DFT-PBEsol gives Ag1 Al1 Cu2 (#187) (cell parameters taken from AgCu2Sn) a density of states within about 0.2 eV of the Fermi energy of 0.356 states/eV per atom, a ħω_p (directional average) of 7.650 eV, a basal-plane Drude plasma energy ħω_p of 7.883 eV, a free-carrier plasma energy in the c direction of 7.162 eV, a direction-averaged ρλ of 8.957 10⁻¹⁶ Ω m² and a product of resistivity and electron mean free path in the ab plane of 8.459 10⁻¹⁶ Ω m².
DFT-PBE predicts that Mo3Ru2Al (P4/mmm) has a density of states within about 0.2 eV of the Fermi energy of 0.744 states/eV per atom.
DFT-PBE gives Au2 B2 La1 (#139) (cell parameters taken from LaCo2B2) a density of states within about 0.2 eV of the Fermi energy of 0.413 states/eV per atom.
rev-vdW-DF2 gives AgCd (Pm-3m) (+2.4% uniaxial strain along [111]) a density of states within about 0.2 eV of the Fermi energy of 0.251 states/eV per atom and an average Fermi velocity of 15.51 10⁵ m/s.
AM05 predicts that hcp lutecium has a density of states within about 0.2 eV of the Fermi energy of 1.625 states/eV per atom and an average Fermi velocity of 3.120 10⁵ m/s.
DFT-PBE predicts that diamond-cubic germanium ((001) biaxial strain, ε = +0.75%) (remark: doubtful) has a density of states within about 0.2 eV of the Fermi energy of 0.031 states/eV per atom.
DFT (r2SCAN) predicts that NbRuRhAl (P4mm) has a density of states within about 0.2 eV of the Fermi energy of 0.600 states/eV per atom, an average Fermi velocity of 4.317 10⁵ m/s, a ħω_p (directional average) of 4.883 eV, a basal-plane Drude plasma energy ħω_p of 5.068 eV, a free-carrier plasma energy in the c direction of 4.488 eV and a direction-averaged ρλ of 10.84 10⁻¹⁶ Ω m².
DFT-PBE predicts that copper dialuminide (CuAl2) (#164) (cell parameters taken from NiAl2) has a density of states within about 0.2 eV of the Fermi energy of 0.261 states/eV per atom.
SCC-DFTB (tight binding) gives 4H-Ag (P63/mmc) a density of states within about 0.2 eV of the Fermi energy of 0.345 states/eV per atom and an average Fermi velocity of 11.29 10⁵ m/s.
LAK gives HfNb2N3 (I4/mmm) (on the lattice of HfZr2N3) (remark: doubtful) a density of states within about 0.2 eV of the Fermi energy of 0.366 states/eV per atom.
DFT-PBEsol gives N1 Ti2 Y1 (#194) (cell parameters taken from Ti2InN) a density of states within about 0.2 eV of the Fermi energy of 1.050 states/eV per atom.
DFT (LDA) gives LaRh2Si2 (I4/mmm) a density of states within about 0.2 eV of the Fermi energy of 0.513 states/eV per atom.
DFT-PBEsol predicts that ditantalum silicide (Ta2Si) (#140) (at p = 16 GPa) has a density of states within about 0.2 eV of the Fermi energy of 0.525 states/eV per atom, a ħω_p (directional average) of 3.491 eV, a basal-plane Drude plasma energy ħω_p of 3.158 eV, a free-carrier plasma energy in the c direction of 4.075 eV, a direction-averaged ρλ of 17.40 10⁻¹⁶ Ω m² and a product of resistivity and electron mean free path in the ab plane of 19.26 10⁻¹⁶ Ω m².
DFT (r2SCAN) gives Al1 Mo1 Nb1 Ti1 (#216) (remark: doubtful) a density of states within about 0.2 eV of the Fermi energy of 0.287 states/eV per atom.
PBE+SOC predicts that gold (Au) (#225) (at p = 3 GPa) has a density of states within about 0.2 eV of the Fermi energy of 0.291 states/eV per atom and an average Fermi velocity of 13.10 10⁵ m/s.
DFT-PBE predicts that Ru1 V2 W1 (#225) has a density of states within about 0.2 eV of the Fermi energy of 0.555 states/eV per atom, an average Fermi velocity of 3.037 10⁵ m/s, a Hill-averaged shear modulus G_H of 115.8 GPa, a Young's modulus E in the Hill approximation of 300.9 GPa, a C11 of 440.0 GPa and a C12 of 153.8 GPa.
DFT (r2SCAN) predicts that Al1 Cu1 Pt1 (#156) has a density of states within about 0.2 eV of the Fermi energy of 0.418 states/eV per atom, an average Fermi velocity of 7.408 10⁵ m/s, a Hill-averaged shear modulus G_H of 57.58 GPa, a Young's modulus E in the Hill approximation of 154.9 GPa, a C11 of 233.9 GPa and a C12 of 125.5 GPa.
DFT-PBEsol predicts that rock-salt TiC (Fm-3m) has a density of states within about 0.2 eV of the Fermi energy of 0.149 states/eV per atom, a Hill-averaged shear modulus G_H of 189.2 GPa, a Young's modulus E in the Hill approximation of 459.6 GPa, a C11 of 559.0 GPa, a C12 of 123.1 GPa and a C44 of 172.2 GPa. Experiment gives it a shear modulus of 182 GPa (isotropic average of measured elastic constants), a Young's modulus of 448 GPa (cubic), a C11 of 515 GPa, a C12 of 113 GPa (cubic, single crystal, 298 K) and a C44 of 175 GPa (NaCl structure).
DFT-PBEsol gives antifluorite dimagnesium stannide (#225) ((001) biaxial strain, ε = -1.5%) a density of states within about 0.2 eV of the Fermi energy of 0.084 states/eV per atom, an energy relative to the unstrained structure of 3.016 meV per atom and an avg. in-plane stress (+ = tension) of -1.304 GPa.
DFT-PBE predicts that Mo3 Ta1 (#123) (remark: doubtful) has a density of states within about 0.2 eV of the Fermi energy of 0.521 states/eV per atom and an average Fermi velocity of 6.624 10⁵ m/s.
DFT-PBEsol predicts that monteponite (cadmium monoxide) (at p = 4 GPa) (remark: doubtful) has a density of states within about 0.2 eV of the Fermi energy of 0.043 states/eV per atom.
AM05 predicts that hcp yttrium (#194) has a density of states within about 0.2 eV of the Fermi energy of 1.939 states/eV per atom.
DFT-PBEsol gives Ca1 P2 Rh2 (#139) a density of states within about 0.2 eV of the Fermi energy of 0.568 states/eV per atom, a Hill-averaged shear modulus G_H of 79.98 GPa, a Young's modulus E in the Hill approximation of 203.9 GPa, a C11 of 240.6 GPa, a C12 of 93.74 GPa and a C13 of 108.2 GPa.
rev-vdW-DF2 gives AlB2-type niobium diboride (#191) a density of states within about 0.2 eV of the Fermi energy of 0.345 states/eV per atom and an average Fermi velocity of 8.190 10⁵ m/s.